Ba4MgSbO8 in Cmmm; DFT (r2SCAN); cell volume per atom: 16 A^3/atom
Mg-Pt-In-Ga compound Mg4Pt2InGa in P-6m2; DFT (r2SCAN); cell volume per atom: 19 A^3/atom
chromium titanium sulfide (CrTi2S6) in C2/m; r²SCAN+rVV10; cell volume per atom: 19 A^3/atom
YSc5P6 in C2/m; DFT (r2SCAN); cell volume per atom: 20 A^3/atom
YMgGe in I4/mmm; DFT (r2SCAN); cell volume per atom: 22 A^3/atom
potassium aluminum fluoride (KAlF4) in P21/m; DFT (r2SCAN); cell volume per atom: 14 A^3/atom [measured: volume = 13.58 Å³/atom (diffraction)]
NbNi12Si3 in P4/mmm; DFT (r2SCAN); cell volume per atom: 11 A^3/atom
La-Hf-Co compound La2HfCo9 in R-3m; DFT (r2SCAN); cell volume per atom: 15 A^3/atom
zirconium germanide (Zr5Ge4) in Pnma; DFT (r2SCAN); cell volume per atom: 19 A^3/atom
Sc-Ni-Cu-Al compound Sc3Ni2CuAl3 in P-62m; DFT (r2SCAN); cell volume per atom: 16 A^3/atom
Ag3PbCl2F6 in C2/m; DFT (r2SCAN); cell volume per atom: 18 A^3/atom
Sc6ZnP2S3 in C2/m; DFT (r2SCAN); cell volume per atom: 18 A^3/atom
potassium chromium uranium telluride (K2Cr2UTe6) in C2/m; r²SCAN+rVV10; cell volume per atom: 33 A^3/atom
Cu2ZrTeS2 in C2/m; DFT (r2SCAN); cell volume per atom: 21 A^3/atom
Tl2AuAsS4 in P21/m; r²SCAN+rVV10; cell volume per atom: 25 A^3/atom
copper platinum telluride (CuPtTe4) in P2/m; r²SCAN+rVV10; cell volume per atom: 26 A^3/atom